Crystal & Space group & Case & Method & Remark & Mean atomic volume [Å3/atom] & expt. \\
\hline
IrTiO₄ & P2₁/c, #14 & -1% uniaxial strain along [001] & GGA-PBE & - & 10.8 & - \\
BaSrZr2O6 & Imm2 & -2% biaxial strain in the (010) plane & rigid-ion Morse (force field) & - & 14.1 & - \\
GdGaOSe2 & Pca21 & - & PBE+U & - & 21.0 & - \\
LiNbO3 & C2/m & -1.5% biaxial strain in the (010) plane & GGA-PBE & - & 12.3 & unstrained LiNbO3 (R3c): volume = 10.62 Å³/atom (293 K, diffraction) \\
O1-nickel(IV) oxide & P3̄m1, #164 & -1.5% biaxial strain in the (0001) plane & PET-OMAD-S+D3(BJ) (machine-learned potential) & - & 9.6 & - \\
Mo2Se3Te & P3m1 & P3m1 order with 24% unlike pairs & PET-OMat-S+D3(BJ) (machine-learned potential) & - & 20.8 & - \\
Ru₃Mn₃Ge₂ & Amm2, #38 & - & r2SCAN+rVV10 & doubtful & 13.8 & - \\
Ga₄In₃As₇ & R3m, #160 & - & PET-MAD-S 1.6 (machine-learned potential) & - & 25.2 & - \\
ZrHf₂CP & R3m, #160 & - & r²SCAN & - & 17.2 & - \\
Hg₃SeTe₂ & C222, #21 & - & Stillinger-Weber (force field) & - & 29.6 & - \\
Ge4S2SeTe & I-4m2 & - & GGA-PBE & - & 22.7 & - \\
PtPbAs₂ & R3m, #160 & at 4 GPa & GGA-PBE & - & 26.2 & - \\
Au₂Si & P6₃/mmc, #194 & - & GGA-PBEsol & - & 16.7 & - \\
PbSnCTe & R3m & - & rev-vdW-DF2 & - & 25.1 & - \\
NbW2Mo & P2/m & +2% biaxial strain in the (001) plane & GGA-PBE & - & 16.9 & - \\
MoSiC₂ & P6₃mc, #186 & -1% uniaxial strain along [0001] & GGA-PBEsol & - & 11.4 & - \\